{"compound": "BaPbI2F2", "space_group": "P4/nmm", "method": "HSE06+D3", "mean atomic volume [Å³ per atom]": 26.1}
{"compound": "Li3Tl", "space_group": "Fm-3m", "method": "r2SCAN", "mean atomic volume [Å³ per atom]": 18.3, "measured": "volume = 18.55 Å³/atom (diffraction)"}
{"compound": "Tl2MnO4", "space_group": "Fddd", "method": "r2SCAN+rVV10", "mean atomic volume [Å³ per atom]": 17.3}
{"compound": "Rb2BaPb", "space_group": "Fm-3m", "method": "r2SCAN+rVV10", "mean atomic volume [Å³ per atom]": 43.4}
{"compound": "CrWO4", "space_group": "C2/m", "method": "r2SCAN", "mean atomic volume [Å³ per atom]": 10.4}
{"compound": "Sr2MgGe2O7", "space_group": "P-421m", "method": "r2SCAN", "mean atomic volume [Å³ per atom]": 14.8}
{"compound": "O3-NaScO2", "method": "PBE0", "mean atomic volume [Å³ per atom]": 11.7, "measured": "volume = 11.77 Å³/atom (diffraction)"}
{"compound": "YCuSe2", "space_group": "P3m1", "method": "r2SCANh", "mean atomic volume [Å³ per atom]": 23.2}
{"compound": "SrAuSn3", "space_group": "I4mm", "method": "r2SCAN", "mean atomic volume [Å³ per atom]": 27.8}
{"compound": "CaV2O6", "space_group": "C2/m", "method": "r2SCAN", "mean atomic volume [Å³ per atom]": 14.2}
{"compound": "HfNbGaC", "space_group": "R3m", "method": "r2SCAN", "mean atomic volume [Å³ per atom]": 15.2}
{"compound": "Sc2Ir5Pt", "space_group": "P4/mmm", "method": "r2SCAN", "mean atomic volume [Å³ per atom]": 15.1}